hybrid DFT (HSE06) gives HoZnAsO in R-3m a formation energy of -1.95 eV per atom. DFT (r2SCAN) predicts that NaNi2Ge2 in I4/mmm has a formation energy of -0.23 eV per atom. DFT (r2SCAN) gives AcPdTl in Pnma a formation energy of -0.69 eV per atom. DFT (r2SCAN) gives AgAl2F7 in P-1 a formation energy of -3.29 eV per atom. DFT (r2SCAN) predicts that Cu3SnS4 in I-42m has a formation energy of -0.44 eV per atom. DFT (r2SCAN) predicts that Gd15TiO24 in C2 has a formation energy of -3.66 eV per atom. DFT (r2SCAN) gives LaCoO3 in P21/m a formation energy of -2.52 eV per atom. Measurements on LaCoO3 (R-3c) find a formation enthalpy of -1232 kJ/mol (powder, 298.15 K, acid solution calorimetry). DFT (r2SCAN) predicts that Ir2AgP2Br in I4/mmm has a formation energy of -0.48 eV per atom. DFT (r2SCAN) gives Au2Ta12N11 in P63/mmc a formation energy of -1.15 eV per atom. r²SCAN+rVV10 predicts that Hg3Te2F2 in I213 has a formation energy of -0.82 eV per atom. r²SCAN+rVV10 predicts that Na3As in P6/mmm has a formation energy of -0.45 eV per atom. In experiments on Na3As (P63/mmc), the formation enthalpy is -217.7 kJ/mol. DFT (r2SCAN) gives CsSc2Zr14Ga4Si10Sb2 in Cmmm a formation energy of -0.90 eV per atom. r²SCANh gives TlNdSe2 in R-3m a formation energy of -1.66 eV per atom. r²SCAN+U gives Mg8Ni15CrO24 in Cmm2 a formation energy of -1.86 eV per atom. DFT (r2SCAN) gives zinc-blende TlP a formation energy of 0.14 eV per atom. DFT (r2SCAN) gives ScGa3 in P63/mmc a formation energy of -0.46 eV per atom. DFT (r2SCAN) gives La3Pd4Se in P4/mmm a formation energy of -1.16 eV per atom. rev-vdW-DF2 predicts that ScInSe3 in Cmc21 has a formation energy of -1.06 eV per atom. DFT (r2SCAN) gives Y3InO6 in R-3 a formation energy of -3.36 eV per atom. HSEsol predicts that La12OsMo11N36 in P1 has a formation energy of -0.93 eV per atom. OFR2 gives CuZnTi4N3 in P3m1 a formation energy of -1.34 eV per atom. DFT (r2SCAN) predicts that HfMoO4 in P21/c has a formation energy of -2.88 eV per atom. DFT (PBEsol) predicts that V3Se4 in P63/m has a formation energy of -0.80 eV per atom. DFT (r2SCAN) gives Re9Al8Si10 in I4mm a formation energy of -0.48 eV per atom.